Simulation summary

Within r2SCAN+D3(BJ), AlSe [R-3m] is found to have an average volume per atom of 24.9 Å^3/atom. Cu3RhMg4 [P4/mmm] was studied in GGA-PBEsol, where its resistivity ρ at 300 K equals 8.6 uOhm cm. AlBiPAs [Cc] was studied in MACE-MPA-0 (machine-learned potential), where its bulk modulus equals 34 GPa. Within HLE17, InAl4As4P [R3m] is found to have a reciprocal of the direction-averaged inverse hole effective mass of 0.312 m₀. As measured, Cr2Nb (Fd-3m) has a volume of 14.13 Å³/atom (diffraction). Within r²SCAN, Cr2Nb [I4_1/amd] is found to have an average volume per atom of 13.8 Å^3/atom. Within PET-OMat-S (machine-learned potential), PbHgSSe [P6_3mc] is found to have a ΔH_f of -0.24 eV atom⁻¹. HfAg3F7 [Cm] was studied in GGA-PBEsol (remark: doubtful), where its reciprocal of the direction-averaged inverse hole effective mass equals 5.615 m₀. Within PET-MAD-S 1.6+D3(BJ) (machine-learned potential), InSiS3 [C2/m] is found to have an average volume per atom of 21.6 Å^3/atom.